Calculated properties

## tetragonal ordered Cd0.25Zn0.75Se (P-4m2, no. 115), substitutional S on the Se site (next to 4 Zn), sublattice concentration 1/16
r²SCAN results
calculated widest band gap in the vicinity of the Fermi level: 1.562 eV
calculated energy gap between occupied and unoccupied states: 1.562 eV
experiment: Cd0.25Zn0.75Se (alloy, F-43m): band gap = 2.46 eV (film, 15 K, photoluminescence)

## α-TeO2, substitutional B on the Te site, sublattice concentration 1/8
HSE results
calculated widest band gap in the vicinity of the Fermi level: 3.671 eV
calculated energy gap between occupied and unoccupied states: 0.000 eV
experiment: TeO2 (P41212): optical gap = 3.69 eV (from a Tauc plot for an indirect gap, at room temperature, by diffuse reflectance, on a powder)

## ZnGaNO (Pca21), Ge substituting for Ga, 1 in 8
r²SCAN+rVV10 results
calculated widest band gap in the vicinity of the Fermi level: 1.636 eV
calculated energy gap between occupied and unoccupied states: 0.000 eV

## delafossite AgAlO2 (R-3m), As substituting for Al, 1 in 16
HSE results
calculated widest band gap in the vicinity of the Fermi level: 1.968 eV
calculated energy gap between occupied and unoccupied states: 1.968 eV
experiment: undoped AgAlO2 (R-3m): optical gap = 3.6 eV (powder, diffuse reflectance)

## monoclinic CaMoO4 (calcium molybdenum oxide) (C2/m, no. 12), substitutional W on the Mo site (site 1 of 2), dopant: W, 12.5%
AM05 results
calculated widest band gap in the vicinity of the Fermi level: 4.159 eV
calculated energy gap between occupied and unoccupied states: 4.159 eV
experiment: undoped CaMoO4 (tetragonal scheelite, I41/a): band gap = 3.79 eV (powder, UV-vis diffuse reflectance)

## MgInGaO4 (Imma), neutral In vacancy, 28-atom cell
ωB97X results
calculated widest band gap in the vicinity of the Fermi level: 1.561 eV
calculated energy gap between occupied and unoccupied states: 0.000 eV
net spin magnetic moment per cell: 3 μ_B
maximum local spin moment: 0.753 μ_B

## monoclinic ordered CuTe0.5Se1.5 (Cc, no. 9), substitutional S on the Se site (site 2 of 3), sublattice concentration 1/18
DFT-LDA results
calculated widest band gap in the vicinity of the Fermi level: 0.295 eV
calculated energy gap between occupied and unoccupied states: 0.295 eV

## hexagonal La3MnGaS7 (lanthanum manganese gallium sulfide) (P63, no. 173), substitutional Se on the S site (site 1 of 3), sublattice concentration 1/14
HSE results
remark: not the ground state
calculated widest band gap in the vicinity of the Fermi level: 2.700 eV
calculated energy gap between occupied and unoccupied states: 2.700 eV
net spin magnetic moment per cell: 10 μ_B
maximum local spin moment: 4.507 μ_B